Task: estimate the PET-OMAD-S (machine-learned potential) result for Ba2SrSn2O7 (I4/mmm) (P = 10 GPa).
Answer: volume 14.0 Å³ per atom

Q: What does DFT (PBEsol) give for Co4AgRu5 (P4/mmm) (+1% uniaxial strain along [100])?
A: The volume is 12.5 Å³ per atom.

Q: What does DFT (PBEsol) give for PdAuAgSn2 (P3m1)?
A: The volume is 20.1 Å³ per atom.

Q: What does DFT-LDA give for Bi4Sb3Se (Pm)?
A: The volume is 30.3 Å³ per atom.

Q: What does r2SCAN meta-GGA give for Sb3S3O (P63/m)?
A: The volume is 24.4 Å³ per atom.

Task: estimate the OFR2 result for simple hexagonal Si (P6/mmm) (relaxed from P6/mmm).
Answer: volume 15.0 Å³ per atom
When Si (Fd-3m) is measured, the volume is 20.02 Å³/atom (diffraction).

Task: estimate the r2SCAN meta-GGA result for CaSiSeO6 (P312).
Answer: volume 11.0 Å³ per atom

Task: estimate the DFT (PBEsol) result for In3Ga2AsSb4 (Imm2).
Answer: volume 30.9 Å³ per atom

Task: estimate the rigid-ion Morse (force field) result for MgGeO3 (R3) ((0001)-plane biaxial strain: -3.6%).
Answer: volume 9.2 Å³ per atom
When unstrained MgGeO3 (C2/c) is measured, the volume is 10.88 Å³/atom (293 K, diffraction).

Q: What does SevenNet-0+D3(BJ) (machine-learned potential) give for PSF3 (Pmn2_1) (P = 4 GPa)?
A: The volume is 13.9 Å³ per atom.

Q: What does DFT (PBEsol) give for ordered Cs0.5Rb0.5O (C2) (C2-type order, 62% pairs of dissimilar atoms)?
A: The volume is 23.5 Å³ per atom.

Q: What does DFT (PBEsol) give for inverse Heusler Fe2CoSi (F-43m)?
A: The volume is 10.6 Å³ per atom.